Calculated properties

AlCrO6Sm2 [P4/mmm], pressurized to 4.5 GPa | PET-OMat-S (machine-learned potential) | atomic volume: 10.8 Å^3/atom
CrN3Ti2 [P-3m1] | DFT (PBE) | atomic volume: 9.3 Å^3/atom
AlB3P4 [P-43m] | MACE-MPA-0 (machine-learned potential) | atomic volume: 13.3 Å^3/atom
As2CaV2 [P-3m1], (0001) in-plane biaxial strain of -0.75% | DFT-LDA | atomic volume: 18.2 Å^3/atom
IrNiPt2Si2 [R-3m] | DFT-LDA | atomic volume: 14.5 Å^3/atom
O6ReW [P4/mmm] | DFT (PBE) | atomic volume: 13.8 Å^3/atom
Na3SbS4 [I-43m], +1% uniaxial strain along [111] | DFT (PBEsol) | atomic volume: 22.4 Å^3/atom; vs measured: unstrained Na3SbS4 (P-421c): volume = 23.39 Å³/atom (diffraction)
ordered HgSe0.25Te0.75 [P-43m], uniaxial strain ∥ [111]: -1.2% | SevenNet-0+D3(BJ) (machine-learned potential) | atomic volume: 33.5 Å^3/atom
As4B3In [P-43m] | DFT (PBEsol) | atomic volume: 17.0 Å^3/atom
G-phase Ge7Ni16Ti6, (110) in-plane biaxial strain of +3.6% | PET-MAD-S 1.6 (machine-learned potential) | atomic volume: 13.0 Å^3/atom
β-gallium(III) oxide, uniaxial strain ∥ [010]: +1% | GFN1-xTB (tight binding) | atomic volume: 11.2 Å^3/atom; vs measured: unstrained Ga2O3 (C2/m): volume = 10.44 Å³/atom (273 K, diffraction)
ordered SnSe0.5Te0.5 [P4/mmm] | DFT-LDA | atomic volume: 27.9 Å^3/atom